We ran r2SCAN shifted to the HSE06 gap on wurtzite-stannite Cu2ZnGeS4 (Pmn21) and found that its RI at 589 nm (along a) is 2.76, its refractive index nb at 589 nm is 3.00 and its refractive index nc at 589 nm is 3.03. Experimentally, Cu2ZnGeS4 (I-4) has a refractive index of 2.65 (at 886 nm, variable-angle spectroscopic ellipsometry).
We ran r2SCAN+U shifted to the HSE06 gap on CoSrAs₂O₇ (#14) and found that its refractive index nb at 589 nm is 1.77, its index of refraction at 589 nm almost perpendicular to the ab-plane is 1.78 and its real part of the refractive index at 589 nm with the electric field 5° off the a axis is 1.80.
We ran r2SCAN shifted to the HSE06 gap on SnSrTeO₆ (#149) and found that its n(E ⊥ c) at 589 nm is 1.83 and its refractive index nc at 589 nm is 1.78.
We ran r2SCAN+rVV10 shifted to the HSE06 gap on C₆H₁₃N₁₅O₅ (#2) and found that its real part of the refractive index at 589 nm with the electric field 38° off the a axis is 1.53, its index of refraction at 589 nm along a principal axis tilted 50° from b is 1.88 and its n (λ = 589 nm, E at 42° to c) is 2.00.
We ran r2SCAN+U+rVV10 shifted to the HSE06 gap on CsScVI6 (P312) and found that its n(E ⊥ c) at 589 nm is 2.04 and its refractive index nc at 589 nm is 1.98.
We ran r2SCAN shifted to the HSE06 gap on Pu₃Tl₂LiO₁₂ (#166) and found that its n(E ⊥ c) at 589 nm is 2.61 and its refractive index nc at 589 nm is 2.26.
We ran r2SCAN shifted to the HSE06 gap on Bi₂Rh₂TiZr (#6) and found that its real part of the refractive index at 589 nm with the electric field 30° off the a axis is 6.22, its refractive index nb at 589 nm is 6.25 and its n (λ = 589 nm, E at 50° to c) is 6.26.
We ran r2SCAN+U shifted to the HSE06 gap on V₃KO₇ (#12) and found that its refractive index nb at 589 nm is 2.17, its n (λ = 589 nm, E at 48° to c) is 2.31 and its real part of the refractive index at 589 nm with the electric field 10° off the a axis is 2.73.